Computed values

## PaMo2O8 (Cm)
r2SCAN results
Js: 0.061 T

## Ca2Pt2Cd (Immm)
r2SCAN results
stiffness coefficient c44: 22.8 GPa
stiffness coefficient c55: 31.4 GPa
stiffness coefficient c66: 35.0 GPa

## BaBi2O4 (R-3m)
HSE06 results
calculated E_gap: 3.16 eV

## CsHIBr (Pm)
r2SCAN+rVV10 shifted to the HSE06 gap results
refractive index extrapolated to infinite wavelength: 1.73
high-frequency dielectric constant: 2.99
refractive index at a wavelength of 589 nm: 1.77
long-wavelength refractive-index anisotropy: 0.324
birefringence Δn at 589 nm: 0.372
V-number: 23

## TlPTeO5 (P-1)
r2SCAN results
Te 5s PDOS per atom integrated over occupied states: 1.5
occupied Te 5s band center relative to the valence band maximum: -8.53 eV
Te 5p PDOS per atom integrated over occupied states: 1.9
occupied Te 5p band center relative to the valence band maximum: -4.86 eV
O 2p PDOS per atom integrated over occupied states: 5.0
occupied O 2p band center relative to the valence band maximum: -3.11 eV

## ZrPdSi (P2_1/m)
r2SCAN results
ratio of absorption cross-section to particle volume for a small sphere suspended in water at wavelengths of 400 to 700 nm: 12 μm²/μm³
ratio of absorption cross-section to particle volume for a small sphere suspended in water at wavelengths of 700 to 1350 nm: 3.5 μm²/μm³

## Zn2In3 (P6_3/mmc)
r2SCAN results
interband ε2 at 0.5 eV: 154
interband ε2 at 0.75 eV: 91
interband ε2 at 1 eV: 77
interband ε2 at 1.25 eV: 68
interband ε2 at 1.5 eV: 48
interband ε2 at 2 eV: 21

## BaSrMn2O5 (P4/mmm)
r2SCAN+U results
me*: 1.10 mₑ

## ScMnCu4Al2 (P4/mmm)
r2SCAN results
principal EFG component Vzz at the Sc site: -0.85 ×10²¹ V/m²
EFG asymmetry (Sc): 0.00
magnitude of the Sc quadrupole coupling constant: 4.53 MHz
highest-frequency Sc NQR line: 0.970 MHz
principal EFG component Vzz at the Mn site: 1.16 ×10²¹ V/m²
EFG asymmetry (Mn): 0.00

## Na3Ce2SmS6 (C2/m)
r2SCAN results
V/N: 24.5 Å^3/atom

## YSc2Sb3 (I4/mmm)
HSE06 results
bandgap calculated with spin–orbit coupling (SOC): 0.00 eV

## C9H4Br3N (P21/c)
r2SCAN+rVV10 results
electron effective mass me* along the a direction: 3.2 mₑ

## RbNdCr2O8 (P-3m1)
HSE06 results
remark: 4f levels left out
calculated direct band gap: 4.08 eV

## K2SrFeO4 (I-4)
r2SCAN+U shifted to the HSE06 gap results
photon energy at which the direct absorption coefficient reaches 1 μm⁻¹: 3.11 eV
calculated absorption onset relative to the band gap: 0.00 eV
photon energy at which the direct absorption coefficient reaches 10 μm⁻¹: 3.19 eV
direct absorption coefficient at 589 nm: 0.00 per μm
ideal solar conversion efficiency of a 0.5 micron thick PV cell without phonon-assisted absorption: 3.1 %

## MgTiMoO6 (P4_2nm)
r2SCAN results
mean net atomic charge of Mg from Bader analysis: 1.77 e
mean net atomic charge of Ti from Bader analysis: 2.38 e
mean net atomic charge of Mo from Bader analysis: 2.92 e
mean net atomic charge of O from Bader analysis: -1.18 e

## Sr2Co(OH)6 (P2_1/c)
HSE06 results
highest Co on-site moment magnitude within atom-centered spheres: 2.61 μ_B

## Au4Zn5 (C2/m)
r2SCAN results
Fermi-level density of states g(EF) in the presence of SOC: 0.25 per eV per atom

## La4GeBiTe2 (P2/m)
r2SCAN+rVV10 results
stiffness coefficient c44: 49.4 GPa
stiffness coefficient c55: 47.4 GPa
stiffness coefficient c66: 34.1 GPa
stiffness coefficient c15: -19.5 GPa
stiffness coefficient c25: 19.7 GPa
stiffness coefficient c35: -0.8 GPa

## CaSnVF6 (P-31c)
r2SCAN+U results
distance to the convex hull: 126 meV/atom
crystal density: 3.85 g/cm3
energy of formation including the spin-orbit interaction: -3.114 eV atom⁻¹

## SbAsO4 (C2/c)
r2SCAN results
heat of formation: -1.36 eV atom⁻¹

## Cs2Cu3SnF12 (R-3m)
r2SCAN+U results
largest local spin moment inside an integration sphere: 0.80 μ_B
measured: Cs2Cu3SnF12 (monoclinic low-temperature phase, P21/c): ordered moment 0.52 μB (for Cu, 10 K, neutron powder diffraction)

## Zr4PdSi (P4/mcc)
r2SCAN results
Zr-4d N(EF) per eV per Zr atom: 0.76
Pd-4d N(EF) per eV per Pd atom: 0.14
Si-3p N(EF) per eV per Si atom: 0.12

## CaLaC4 (C2/m)
r2SCAN results
shortest C–C distance: 1.27 Å
shortest Ca–C distance: 2.54 Å
shortest La–C distance: 2.66 Å

## Y3Pd3Ga8 (C2/m)
r2SCAN results
Y-4d N(EF) per eV per Y atom: 0.52
Pd-4d N(EF) per eV per Pd atom: 0.19
Ga-4s N(EF) per eV per Ga atom: 0.037
Ga-4p N(EF) per eV per Ga atom: 0.22